{"compound": "Fe5Ga", "space_group": "Cmmm", "method": "r2SCAN", "elastic shear modulus [GPa]": 60, "elastic modulus (E) [GPa]": 160}
{"compound": "Ti3Ba3O8", "space_group": "C2/m", "method": "r2SCAN", "elastic shear modulus [GPa]": 89, "elastic modulus (E) [GPa]": 222}
{"compound": "Th3SiBi2", "space_group": "P-3m1", "method": "PBEsol", "elastic shear modulus [GPa]": 37, "elastic modulus (E) [GPa]": 97}
{"compound": "Ti5Si3", "space_group": "P63/mcm", "method": "r2SCAN", "elastic shear modulus [GPa]": 103, "elastic modulus (E) [GPa]": 250, "observed": "shear modulus = 96 GPa (single crystal, Hill average of elastic constants measured by resonance), Young's modulus = 225 GPa (Mn5Si3 type)"}
{"compound": "VS", "space_group": "P63/mmc", "method": "r2SCAN", "elastic shear modulus [GPa]": 66, "elastic modulus (E) [GPa]": 162}
{"compound": "tetragonal zirconium oxide sulfide", "method": "r2SCAN", "elastic shear modulus [GPa]": 93, "elastic modulus (E) [GPa]": 238}
{"compound": "CdAg2SiO4", "space_group": "I-4", "method": "r²SCAN+rVV10", "elastic shear modulus [GPa]": 18, "elastic modulus (E) [GPa]": 51}
{"compound": "VBa2O4", "space_group": "P21/c", "method": "r²SCAN+U", "elastic shear modulus [GPa]": 33, "elastic modulus (E) [GPa]": 85}
{"compound": "monoclinic YLiO2", "space_group": "P21/c", "method": "r2SCAN", "elastic shear modulus [GPa]": 50, "elastic modulus (E) [GPa]": 132}
{"compound": "MnBaSe3", "space_group": "C2/c", "method": "r²SCAN+rVV10", "elastic shear modulus [GPa]": 10, "elastic modulus (E) [GPa]": 28}
{"compound": "InMg2AgTe4", "space_group": "I-42m", "method": "r²SCAN+rVV10", "elastic shear modulus [GPa]": 13, "elastic modulus (E) [GPa]": 35}
{"compound": "Ba2S3", "space_group": "I41md", "method": "r²SCAN+rVV10", "elastic shear modulus [GPa]": 18, "elastic modulus (E) [GPa]": 46}
{"compound": "Cu2Ca2O5", "space_group": "Pna21", "method": "r²SCAN+U+rVV10", "elastic shear modulus [GPa]": 35, "elastic modulus (E) [GPa]": 88}
{"compound": "GdY3V4O16", "space_group": "C222", "method": "r2SCAN", "elastic shear modulus [GPa]": 52, "elastic modulus (E) [GPa]": 138}
{"compound": "BaSeF", "space_group": "Cmce", "method": "r²SCAN+rVV10", "elastic shear modulus [GPa]": 20, "elastic modulus (E) [GPa]": 53}
{"compound": "V2Zr2C3", "space_group": "C2/m", "method": "r2SCAN", "elastic shear modulus [GPa]": 135, "elastic modulus (E) [GPa]": 332}
{"compound": "SrZrB2O6", "space_group": "R-3", "method": "r2SCAN", "elastic shear modulus [GPa]": 48, "elastic modulus (E) [GPa]": 127}
{"compound": "calcium ferrite-type strontium indium oxide", "method": "r²SCAN+rVV10", "elastic shear modulus [GPa]": 73, "elastic modulus (E) [GPa]": 190}
{"compound": "TaMn3", "space_group": "P3m1", "method": "r2SCAN", "elastic shear modulus [GPa]": 103, "elastic modulus (E) [GPa]": 233}
{"compound": "Zr3C2Bi", "space_group": "P63/mmc", "method": "r2SCAN", "elastic shear modulus [GPa]": 82, "elastic modulus (E) [GPa]": 207}
{"compound": "IrTi3O", "space_group": "Cmcm", "method": "r2SCAN", "elastic shear modulus [GPa]": 95, "elastic modulus (E) [GPa]": 248}
{"compound": "SrLa3MgAlO8", "space_group": "Amm2", "method": "r2SCAN", "elastic shear modulus [GPa]": 90, "elastic modulus (E) [GPa]": 225}
{"compound": "iron(II) metasilicate (FeSiO3)", "space_group": "C2/c", "method": "r²SCAN+U", "elastic shear modulus [GPa]": 40, "elastic modulus (E) [GPa]": 103, "observed": "FeSiO3 (ferrosilite (orthorhombic pyroxene), Pbca): shear modulus = 52 GPa (single crystal, 298 K, isotropic average)"}
{"compound": "InCo4Ge3", "space_group": "R3", "method": "r2SCAN", "elastic shear modulus [GPa]": 70, "elastic modulus (E) [GPa]": 183}